DFT results

* Mn₃V₄LiK₈H₂₄ (Pm3̄m): r2SCAN+rVV10 atomic volume 11.9 A^3/atom
* Mn₂VTe₅ (manganese vanadium telluride) (C2/m): r2SCAN+rVV10 atomic volume 26.4 A^3/atom
* Mg₂Si₂AsP₃ (C2): hybrid DFT (HSE06) atomic volume 21.4 A^3/atom
* Al₂GeSb₂ (P3m1): r2SCAN+rVV10 atomic volume 27.9 A^3/atom
* Ta3Ir3Bi2 (P4/nmm): r2SCAN+rVV10 atomic volume 20.5 A^3/atom
* Ag₃GaSnO₅ (silver gallium tin oxide) (P1̄): r2SCAN+rVV10 atomic volume 13.3 A^3/atom
* D8m Cr₅Si₃: DFT (r2SCAN) atomic volume 12.2 A^3/atom [measured: volume 12.18 Å³/atom (diffraction)]
* AgScTe₃ (silver scandium telluride) (Pnma), no spin: r2SCAN+rVV10 atomic volume 29.5 A^3/atom
* Li₂₄MnO₁₅ (P1̄): hybrid DFT (HSE06) atomic volume 8.3 A^3/atom
* InMoN₂ (indium molybdenum nitride) (P3̄): DFT (r2SCAN) atomic volume 12.6 A^3/atom
* intermetallic Pd₁₃Cu₁₉ (Fm3̄m): DFT (r2SCAN) atomic volume 12.9 A^3/atom
* Fe₈Ti₃O₁₈ (iron titanium oxide) (Cm): r2SCAN+U atomic volume 12.5 A^3/atom
* CuIr₂O₅ (copper iridium oxide) (P6₃/mmc): DFT (r2SCAN) atomic volume 11.2 A^3/atom
* ZnHfRuO₆ (zinc hafnium ruthenium oxide) (P2₁/c): DFT (r2SCAN) atomic volume 10.8 A^3/atom
* Lu2RuO6 (P2/c): DFT (r2SCAN) atomic volume 11.8 A^3/atom
* Rh4Zn3Ge (Im-3m): DFT (r2SCAN) atomic volume 13.3 A^3/atom
* VN₂O₇ (P2₁/c): r2SCAN+U+rVV10 atomic volume 12.8 A^3/atom
* Zn₂W₃O₈ (zinc tungsten oxide) (P6₃mc): r2SCANh atomic volume 11.0 A^3/atom
* FeNi₂Ge₃ (iron nickel germanide) (Pnma): DFT-PBEsol atomic volume 13.0 A^3/atom
* intermetallic Mn₂CuBe₇Al₂ (R3̄m): DFT-PBEsol atomic volume 9.4 A^3/atom
* intermetallic Ca₂RuIn (R3̄m): DFT (r2SCAN) atomic volume 26.7 A^3/atom
* FeYSiH (P4/nmm): DFT (r2SCAN) atomic volume 14.1 A^3/atom
* NbLi₂N₂F (P3̄m1): DFT (r2SCAN) atomic volume 9.9 A^3/atom
* LaTaTcO₆ (lanthanum tantalum technetium oxide) (P1): DFT (r2SCAN) atomic volume 13.3 A^3/atom
* InAl4As5 (C2): r2SCAN+rVV10 atomic volume 23.7 A^3/atom
* intermetallic AgBi₃ (P3̄m1): r2SCAN+rVV10 atomic volume 30.8 A^3/atom
* intermetallic CaMn₃Au₂ (P6/mmm): DFT (r2SCAN) atomic volume 19.6 A^3/atom
* cubic TiCaO₃: DFT (r2SCAN) atomic volume 11.4 A^3/atom [measured: TiCaO3 (Pnma): volume 11.17 Å³/atom (diffraction)]
* NbRuWTe₆ (niobium ruthenium tungsten telluride) (Pmn2₁): r2SCAN+rVV10 atomic volume 26.0 A^3/atom
* FePd2Se2 (Ibam): OFR2 atomic volume 15.7 A^3/atom
* ScRu₃Ge (scandium ruthenium germanide) (P4/nmm): DFT (r2SCAN) atomic volume 15.7 A^3/atom
* SrI₂ (strontium iodide) (Pnma): DFT (r2SCAN) atomic volume 43.9 A^3/atom [measured: volume 42.38 Å³/atom (diffraction)]